First-principles data

Q: What does PBE give for wurtzite MgO [#186] (+3% equibiaxial strain in (11-20))?
A: The volume is 12.6 Å³ per atom.
Experimentally, unstrained MgO (Fm-3m) has a volume of 9.44 Å³/atom (diffraction).

Q: What does GFN1-xTB (tight binding) give for Sn3SiGe4 [R3] (-1% biaxial strain in the (0001) plane)?
A: The volume is 23.5 Å³ per atom.

Q: What does PET-OMat-S (machine-learned potential) give for ZnGa₂Se₄ (zinc gallium selenide) [#40]?
A: The volume is 25.2 Å³ per atom.

Task: estimate the MACE-MPA-0 (machine-learned potential) result for Sr₃ReH₇ (strontium rhenium hydride) [#194] ([0001] axis strained uniaxially by -1.5%).
Answer: volume 15.3 Å³ per atom

Task: estimate the r2SCAN result for ZrTa₃Si₈ (zirconium tantalum silicide) [#38].
Answer: volume 15.3 Å³ per atom

Task: estimate the PBE+U result for TeMoO₆ [#123] (at a pressure of 2.5 GPa).
Answer: volume 13.7 Å³ per atom

Task: estimate the PBE result for ordered Sn₀.₇₅Si₀.₇₅Ge₀.₅C [#156].
Answer: volume 16.7 Å³ per atom

Task: estimate the PET-OMat-S+D3(BJ) (machine-learned potential) result for argutite (GeO₂) (-0.8% equibiaxial strain in (001)).
Answer: volume 9.5 Å³ per atom
In the lab, unstrained GeO2 (P42/mnm) shows a volume of 9.22 Å³/atom (diffraction).